Calculated properties

formula, symmetry, system, theory, calculated largest eigenvalue gap in the neighborhood of the Fermi level [eV], calculated E_LUMO − E_HOMO [eV], measured
CdCl2, R-3m, "Sb substituting for Cd, 25% Sb", PBE+D3(BJ), 1.774, 0.495, "undoped CdCl2 (R-3m): band gap 6.4 eV (single crystal, near-normal-incidence reflectance)"
BiSbSe2Br2, P21/m, "S substituting for Se (next to 3 Sb), 1 in 8", HSE06@PBE, 1.884, 1.884, -